Simulation summary

B2 HfOs
functional: RPA on RPBE's orbitals, for r²SCAN's lowest face
RPA surface energy: 3.17 J/m²

Sr7AgPd8F48 (space group P-1)
functional: DFT (r2SCAN)
calculated density: 4.38 g cm⁻³
signed distance to the hull of all other phases (positive above): 35 meV/atom
cohesive energy per atom: 3.79 eV atom⁻¹

double perovskite Ba$_2$YBiO$_6$
functional: DFT (r2SCAN)
mean atomic volume: 15.9 A^3/atom
measured: volume = 15.73 Å³/atom (diffraction)

CsZnAmS$_3$ (space group Cmcm)
functional: DFT (r2SCAN)
mean atomic volume: 28.6 A^3/atom

TiWRe$_2$(331) surface (space group Fm-3m)
functional: DFT (PBEsol)
E$_{surf}$: 3.69 J/m²

Ta6Ru6SiTe23 (space group Cm)
functional: DFT (r2SCAN)
K$_0$: 26 GPa

potarite (PdHg), (201)-oriented surface
functional: DFT (r2SCAN)
work function: 4.48 eV

LaPtIn$_2$ (space group Cmcm), neutral In vacancy, μ_In at the In-rich limit
functional: DFT (r2SCAN)
E$_{form}$: 1.60 eV

CaLaLuO$_2$F$_4$ (space group P3m1)
functional: a hybrid's calculation of manganese's light (HSE06 ΔSCF on r²SCAN+U's structure, scaled to measurement)
emission energy E$_{em}$ of Mn²⁺: 2.45 eV

GeB$_2$O$_4$ (space group Ama2)
functional: DFT (r2SCAN)
total magnetic moment per atom: 0.00 μB/atom

MgZnSbN$_3$ (space group Cmc2$_1$)
functional: r²SCAN+rVV10
total magnetic moment per atom: 0.00 μB/atom

Co$_2$Zn$_2$N (space group P4/mmm)
functional: DFT (r2SCAN)
mean atomic volume: 11.1 A^3/atom